First-principles data

* LiMg2In (Cmcm): r²SCAN theoretical band-gap energy 0.00 eV
* ordered LaW0.5Mo0.5N3 (R3): r2SCAN+rVV10 theoretical band-gap energy 1.41 eV
* PdSnI6 (R3): HSE06 theoretical band-gap energy 0.34 eV
* Ba3NiPuO6 (R-3c): r²SCAN theoretical band-gap energy 1.06 eV
* CsTlSn2Se6 (P-31m): HSEsol theoretical band-gap energy 1.30 eV
* CaOsN2 (R-3m): HSE06 theoretical band-gap energy 0.00 eV
* La2MoO6 (C2): HSE06 theoretical band-gap energy 4.87 eV; vs expt.: La2MoO6 (I-42m): band gap = 3.65 eV (powder, absorption edge from reflection spectrum)
* diphosphorus pentoxide (Fdd2): HSE06 theoretical band-gap energy 7.63 eV; vs expt.: P2O5 (amorphous): optical gap = 8.6 eV (UV absorption edge)